Computed values

Task: estimate the PBEsol result for Na$_2$SO [P31m, #157].
Answer: atomic volume 17.3 Å3/atom

Task: estimate the Stillinger-Weber (force field) result for ordered Cd$_{0.5}$Zn$_{0.5}$Se$_{0.5}$Te$_{0.5}$ [R3m, #160] (uniaxial strain ε = +1.5% along [1$\bar{1}$00]).
Answer: atomic volume 28.3 Å3/atom

Task: estimate the LDA result for KTlTeCl6 [P42/mmc] (at 3 GPa).
Answer: atomic volume 23.7 Å3/atom

Q: What does PBE+U give for tetragonal SnTiO$_3$?
A: The atomic volume is 13.9 Å3/atom.

Task: estimate the PBE+D3 result for KMgBi [P4/nmm].
Answer: atomic volume 33.5 Å3/atom

Task: estimate the PBEsol result for Ti3Cr2N5 [C2/m] (+1.6% biaxial strain in the (010) plane).
Answer: atomic volume 9.2 Å3/atom

Task: estimate the PET-MAD-S 1.6 (machine-learned potential) result for ordered In$_{0.5}$Ga$_{0.5}$Te$_{0.5}$Se$_{0.5}$ [P2/m, #10] (uniaxial strain ε = +1.6% along [001]).
Answer: atomic volume 25.8 Å3/atom

Q: What does PBEsol give for MnSe [R-3m]?
A: The atomic volume is 18.6 Å3/atom.
When MnSe (P63mc) is measured, the volume is 24.70 Å³/atom (diffraction).

Q: What does PBEsol give for In$_2$AsN [Cm, #8]?
A: The atomic volume is 20.9 Å3/atom.

Task: estimate the PBEsol result for Li$_6$WO$_6$ [R$\bar{3}$, #148].
Answer: atomic volume 10.0 Å3/atom

Q: What does GFN1-xTB (tight binding) give for ordered W$_{0.25}$Mo$_{0.75}$S$_2$ [P$\bar{6}$m2, #187] (biaxially strained by -2.4% in the (0001) plane) (remark: doubtful: it relaxed to a cell whose proportions differ from the given one's by over 8%)?
A: The atomic volume is 16.9 Å3/atom.

Task: estimate the PBE result for RuCrCN [R3m] (at 5 GPa).
Answer: atomic volume 9.5 Å3/atom

Q: What does PBEsol give for VO$_2$ (vanadium dioxide) [I4$_1$/amd, #141]?
A: The atomic volume is 10.6 Å3/atom.
As measured, VO2 (P21/c) has a volume of 9.84 Å³/atom (diffraction).

Task: estimate the PBEsol result for NaCuSe [P4/nmm, #129].
Answer: atomic volume 18.4 Å3/atom
In the lab, it shows a volume of 19.11 Å³/atom (diffraction).

Task: estimate the SevenNet-l3i5 (machine-learned potential) result for ordered InP$_{0.5}$As$_{0.5}$ [P$\bar{4}$m2, #115].
Answer: atomic volume 28.0 Å3/atom

Task: estimate the PBEsol result for ordered InP$_{0.25}$As$_{0.75}$ [R3m, #160] (uniaxial strain ε = -1.2% along [11$\bar{2}$0]).
Answer: atomic volume 27.4 Å3/atom

Q: What does r2SCAN give for LiPbSn [P6$_3$/mmc, #194]?
A: The atomic volume is 26.2 Å3/atom.

Q: What does PET-MAD-S 1.6+D3(BJ) (machine-learned potential) give for cubic Ba$_2$BiTaO$_6$ [Fm$\bar{3}$m, #225]?
A: The atomic volume is 15.7 Å3/atom.

Task: estimate the PBEsol result for SrCaPbTiO$_6$ [I$\bar{4}$, #82] (biaxially strained by -0.75% in the (001) plane).
Answer: atomic volume 12.6 Å3/atom

Task: estimate the PBEsol result for Sr$_2$FeTaO$_6$ [P4/mmm, #123] (uniaxial strain ε = -0.8% along [100]) (remark: doubtful).
Answer: atomic volume 12.3 Å3/atom
Measurements on unstrained Sr2FeTaO6 (P21/c) find a volume of 12.57 Å³/atom (diffraction).

Q: What does PET-OMat-S (machine-learned potential) give for CaPbSn2Se6 [P4/mmm]?
A: The atomic volume is 29.7 Å3/atom.

Q: What does PET-OMat-S (machine-learned potential) give for defect chalcopyrite zinc gallium selenide (biaxially strained by -2% in the (001) plane)?
A: The atomic volume is 24.6 Å3/atom.

Q: What does PET-OMat-S (machine-learned potential) give for WO3 [P4/nmm] (+1.5% biaxial strain in the (001) plane) (remark: doubtful)?
A: The atomic volume is 14.8 Å3/atom.
Experiment gives unstrained WO3 (P4/nmm) a volume of 13.83 Å³/atom (diffraction).

Task: estimate the r2SCAN result for Li$_2$MgPb [P6$_3$/mmc, #194] (biaxially strained by -1.2% in the (10$\bar{1}$0) plane).
Answer: atomic volume 22.3 Å3/atom
When unstrained Li2MgPb (Fm-3m) is measured, the volume is 19.49 Å³/atom (diffraction).